Calculated properties

| Formula | Space group | Case | Theory | Remark | Result | experiment |
|---|---|---|---|---|---|---|
| ordered MoS1.5Se0.5 | - | 2D sheet | DFT (PBE) | - | electron band mass 0.49 mₑ | - |
| Al2Ge4O11 | P-1 | -0.5% uniaxial strain along [010] | DFT (r2SCAN) | - | calculated energy gap 3.0 eV | - |
| V3Ga2C | P4132 | - | DFT (PBE) | - | volume per atom 12 Å³ per atom | - |
| BaSrZrTiO6 | Pmm2 | - | DFT (PBEsol) | - | volume per atom 13 Å³ per atom | - |
| ordered Sn0.5Si4.5C | P3 | (0001) in-plane biaxial strain of +2% | GFN1-xTB (tight binding) | doubtful | electron band mass 0.54 mₑ | - |
| pyrite-type CoTe2 | - | - | LDA (VWN) | - | electronic density of states near the Fermi level (within about 0.4 eV) 0.703 states/eV per atom | - |
| Na2SnMoO6 | R-3 | - | PET-MAD-S 1.6+D3(BJ) (machine-learned potential) | - | minimum optical phonon frequency ω_min at the Γ point (imaginary modes negative) 65.98 cm-1 | - |
| layered LiCoO2 | - | (11-20)-plane biaxial strain: -1.5%, cell clamped out of plane | GLLB-SC | - | electron band mass 1.76 mₑ | - |
| Pb2Se2VO8Cl | P21 | +0.75% shear strain between [010] and [100] | DFT (r2SCAN) | doubtful | electron band mass 1.91 mₑ | - |
| Ge2BiSb3Te8 | Pm | - | MACE-MPA-0 (machine-learned potential) | - | formation energy 0.0 eV/atom | - |
| Ta2Mo2O11 | R-3m | +2.25% uniaxial strain along [11-20] | PET-OMat-S+D3(BJ) (machine-learned potential) | - | strain energy 2.838 meV/atom; σ_uniaxial (tensile > 0) 2.606 GPa | - |
| InBi | Fm-3m | - | DFT (PBEsol) | - | electronic density of states near the Fermi level (within about 0.2 eV) 0.632 states/eV per atom; average Fermi velocity 11.15 10⁵ m/s | - |
| Sc2GaAl3N6 | Cm | - | SevenNet-l3i5 (machine-learned potential) | - | VRH shear modulus G 69.72 GPa; isotropic Young's modulus in the Voigt–Reuss–Hill (VRH) scheme 183.4 GPa; νH 0.316; polycrystalline longitudinal elastic wave velocity vl 8.341 km/s; polycrystalline shear wave velocity 4.330 km/s; ΘD (elastic) 628.8 K | - |
| Bi | Pmma | input structure in space group P2/m | r2SCAN+D3(BJ) | doubtful: it includes the strain energy of another functional's geometry | relative energy E_rel (reference: Pmma structure) 0.020 meV/atom | - |
| LiCuBi2S6 | R3 | (0001) in-plane biaxial strain of +2.4% | DFT (PBEsol) | - | volume per atom 21 Å³ per atom | - |
| Ag2MnCrF7 | Imma | - | DFT (r2SCAN) | - | maximum spin magnetic moment on a single atom 4.590 μB | - |
| LaB2 | P6/mmm | (11-20) in-plane biaxial strain of +3% | optB88-vdW | - | electronic density of states near the Fermi level (within about 0.2 eV) 0.517 states/eV per atom; average Fermi velocity 5.808 10⁵ m/s; average in-plane normal stress (+ tensile, − compressive) 1.086 GPa | - |
| ZrTa3Si4 | Pmm2 | - | SCAN | - | electronic density of states near the Fermi level (within about 0.2 eV) 0.420 states/eV per atom | - |
| Hf9Nb | P-6m2 | at 10 GPa | DFT (PBEsol) | - | electronic density of states near the Fermi level (within about 0.2 eV) 0.968 states/eV per atom | - |
| BiRuFe2O6 | R3 | - | WC | - | electronic density of states near the Fermi level (within about 0.2 eV) 0.508 states/eV per atom; DOS spin polarization near EF -87.45 %; maximum spin magnetic moment on a single atom 3.379 μB | - |
| BaSnHf2O6 | P4/mmm | - | DFT (PBEsol) | doubtful | hole conductivity effective mass (directional harmonic mean) 0.850 mₑ | - |
| TaRhS4 | - | 2D sheet | HSEsol | - | electron affinity χ 5.4 eV | - |
| TiTaC | Imma | - | rSCAN | - | calculated energy gap 0.0 eV | - |
| TaAs | I41md | (001) in-plane biaxial strain of -0.5% | DFT (PBEsol) | without LO-TO splitting | highest phonon wavenumber at q = 0 (without LO–TO splitting) 259 cm-1 | unstrained TaAs (non-centrosymmetric body-centred tetragonal, I41md): highest zone-centre phonon = 260.9 cm⁻¹ (single crystal, 300 K, polarized Raman scattering) |